Compound	Space group	System	experiment	Functional	Remark	Result
tetragonal ordered TaW0.5Mo1.5N2	#99	carbon substitutional on nitrogen (C_N) (site 2 of 4), 1 out of 16	-	DFT (PBEsol)	-	near-Fermi-level density of states (DOS, window half-width ≈ 0.4 eV) 0.305 states/eV per atom
monoclinic ordered Al0.5Ga0.5SI	#7	-	-	PET-OMat-S+D3(BJ) (machine-learned potential)	-	enthalpy of formation -0.9 eV atom⁻¹
orthorhombic Y2S2Se	#71	chlorine substitutional on sulfur (Cl_S), 1 out of 14	-	HSE06 hybrid DFT	-	theoretical largest gap near EF 2.662 eV; theoretical energy of the lowest unoccupied state relative to the highest occupied state 0.000 eV
trigonal TiNiAl2	#156	-	-	EAM (force field)	-	stiffness matrix element C44 22.35 GPa; Poisson's ratio (Voigt–Reuss–Hill average) 0.338; polycrystalline longitudinal sound velocity 5.297 km s⁻¹; S-wave velocity of the polycrystalline material 2.622 km s⁻¹; Debye temperature ΘD from the average sound velocity 349.8 K
trigonal HfSnPtS6	#156	neutral hafnium antisite on the tin site (Hf_Sn), vs. pure elements, 36 atoms/cell	-	HSE06+D3(BJ)	doubtful: it includes the strain energy of another functional's geometry	defect formation energy -3.2 eV
hexagonal ordered Rb0.5K0.5ScS2	#187	neutral sulfur vacancy (V_S) (site 2 of 2), 32 atoms/cell	-	DFT-LDA	doubtful	total magnetic moment per cell 0.337 μB; largest atomic spin magnetic moment 0.090 μB
orthorhombic HHgOF	#31	-	-	r2SCAN meta-GGA	doubtful	hole eff. mass (directional harmonic avg.) 1.432 m_0
trigonal SrMgAg2Ga2 (11-20)	#164	9.0 Å slab	-	r2SCAN meta-GGA	-	workfunction 3.7 eV
CaRuO3 (calcium ruthenium trioxide)	-	(001) film, ~8 Å thick, outermost O replaced by S	-	r2SCAN meta-GGA	-	total magnetic moment per atom 0.3 Bohr magnetons per atom
MgCdZn2Se2S2	Cm	-	-	SOGGA	doubtful: it includes the strain energy of another functional's geometry	energy relative to the composition-weighted average of MgCdZn2S4 and MgCdZn2Se4 in their R3m forms 5.151 meV per atom
trigonal Sc2Hf3N4 (10-10)	#164	11.0 Å slab	-	DFT (PBEsol)	-	workfunction 3.7 eV
Hg2Zn3S4Se	Cm	(010) surface, 5.9 Å film	-	DFT (PBEsol)	-	IP 5.8 eV
rhombohedral Y4PdZn2Al (10-10)	#166	5.7 Å slab	-	r2SCAN meta-GGA	-	average distance from each atom to its closest neighbor 2.903 angstrom; vertical distance between the film's topmost and bottommost nuclei 4.485 angstrom; minimum nearest-neighbour distance 2.733 angstrom
monoclinic ordered MnClBr0.5I0.5	#8	neutral bromine antisite on the iodine site (Br_I), 24 atoms/cell	-	HSE06 hybrid DFT	-	theoretical largest gap near EF 3.506 eV; theoretical energy of the lowest unoccupied state relative to the highest occupied state 3.506 eV; total magnetic moment per cell 0.000 μB; largest atomic spin magnetic moment 4.630 μB
Rh3Al	P4/mbm	Pb substituting for Al, 1 in 8	-	HSE06 hybrid DFT	doubtful: it includes the strain energy of another functional's geometry	ΔE_sub 2.6 eV
monoclinic ordered Hf1.5Zr1.5AlC	#8	-	-	r2SCAN meta-GGA	-	volumetric mass density 8.308 g/cm3; average distance from each atom to its closest neighbor 2.410 angstrom; cell parameter a 11.53 angstrom; b-axis lattice constant 3.375 angstrom; c-axis lattice parameter 9.115 angstrom; angle β between the conventional lattice vectors a and c 90.05 degrees
tetragonal Ru4Co5	#139	-	-	PBEsol+DMFT	-	maximum PM-phase persistent d-shell moment 0.752 μB; largest instantaneous d-electron local moment 1.642 μB; quasi-particle mass in units of the bare band mass 1.791
rhombohedral ordered Ta0.5Nb0.5Mo6	#148	-	-	HSE06 hybrid DFT	-	near-Fermi-level density of states (DOS, window half-width ≈ 0.4 eV) 0.412 states/eV per atom
alpha-vanadia	#59	-	optical gap = 2.08 eV (orthorhombic Pmmn, powder, 300 K, UV-vis diffuse reflectance)	RS-DDH	-	theoretical largest gap near EF 3.742 eV; theoretical energy of the lowest unoccupied state relative to the highest occupied state 3.742 eV
orthorhombic TaRuRh2	#63	-	-	r2SCAN meta-GGA	-	average distance d_avg from Ru to the 12 nearest atoms 2.730 angstrom
HfTi2Sb	Cmcm	(110) surface, 7.6 Å film	-	DFT-LDA	-	workfunction 3.9 eV
monoclinic Sr6ZnIn	#12	neutral interstitial hydrogen (H_i), vs. pure elements, 32 atoms/cell	-	BEEF-vdW	doubtful: it includes the strain energy of another functional's geometry	defect formation energy -0.7 eV
tetragonal CdInGaSiAs4	#82	-	-	vdW-DF3-opt2	-	enthalpy of formation -0.2 eV atom⁻¹
Li2AgInCl6	R3	neutral Li vacancy (site 1 of 2), 30-atom cell, from the pure elements	-	MACE-MPA-0 (machine-learned potential)	-	defect formation energy 3.4 eV
orthorhombic CaNiIn4	#63	-	-	r2SCAN meta-GGA	-	near-Fermi-level density of states (DOS, window half-width ≈ 0.4 eV) 0.369 states/eV per atom
monoclinic La3Mo2WN6	#12	-	-	r2SCAN meta-GGA	-	average distance d_avg from Mo to the 4 nearest atoms 2.029 angstrom; average distance d_avg from W to the 4 nearest atoms 2.002 angstrom
monoclinic CoCu4NiAl6	#10	-	-	r2SCAN meta-GGA	-	volumetric mass density 5.975 g/cm3; average distance from each atom to its closest neighbor 2.492 angstrom; cell parameter a 6.477 angstrom; b-axis lattice constant 2.948 angstrom; c-axis lattice parameter 8.192 angstrom; angle β between the conventional lattice vectors a and c 108.5 degrees
tetragonal MnFeSi2	#123	-	-	r2SCAN+rVV10	doubtful: a missing or small moment may come from starting with too little spin, or none	near-Fermi-level density of states (DOS, window half-width ≈ 0.4 eV) 0.699 states/eV per atom
trigonal ordered In0.5Ga0.5P0.25Sb0.75	#156	-	-	MS0	-	theoretical energy of the lowest unoccupied state relative to the highest occupied state 0.000 eV
trigonal MgYAu2Zn2	#164	-	-	DFT (PBEsol)	-	softest optical mode frequency at q = 0 (negative if unstable) 64.55 cm^-1
orthorhombic Ir13AuRh2	#51	middle pair	-	PET-MAD-S 1.6 (machine-learned potential)	-	pair interaction energy (negative = attractive) 0.051 eV
RhPtPd4	-	(001) film, ~13 Å thick, indexed on the ordered crystal's axes, outermost Pd replaced by Cu	-	HSE06 hybrid DFT	doubtful	workfunction 4.7 eV